Simulation summary

ordered Ta0.5Nb0.5C [R-3m] | PBE | electronic density of states near the Fermi level (within about 0.2 eV) 0.338 states/eV per atom | average v_F 7.486 10⁵ m/s
Rb2MnS2 [Ibam] | PBEsol | largest on-site spin moment 4.102 μ_B
MnYC [P4/nmm] | LDA | electronic density of states near the Fermi level (within about 0.2 eV) 0.936 states/eV per atom
CrVO4 (chromium vanadate) [Imma] | PBE | volume per atom 11.3 A^3/atom; vs expt.: CrVO4 (Cmcm): volume 11.38 Å³/atom (diffraction)
AlB2N3 [Cmc21], +1.2% shear strain between [010] and [001] | HSE06+D3(BJ) | calculated band gap E_g 5.53 eV
Fe2Co4InSb [R-3m] | PBE | softest optical mode frequency at q = 0 (negative if unstable) 78.37 cm^-1
KNiVF6 [Imma] | PBE+U | magnetic moment per atom 0.00 μB per atom
ZnCd2S2Se [P3m1] | HSE06@PBE | calculated band gap E_g 1.43 eV
SnVHf4S12, 2D sheet | PBEsol | largest on-site spin moment 0.891 μ_B
ordered VSe1.5Te0.5 [P3m1] | r2SCAN+rVV10 (remark: doubtful: it includes the strain energy of another functional's geometry) | E_form -0.71 eV atom⁻¹
PbCu2O2 [C2/c] | LDA (remark: doubtful) | orientationally averaged effective hole mass (harmonic average) 1.435 m₀
Ti4CuPd [P4/mmm] | MACE-MPA-0 (machine-learned potential) | softest optical mode frequency at q = 0 (negative if unstable) 57.94 cm^-1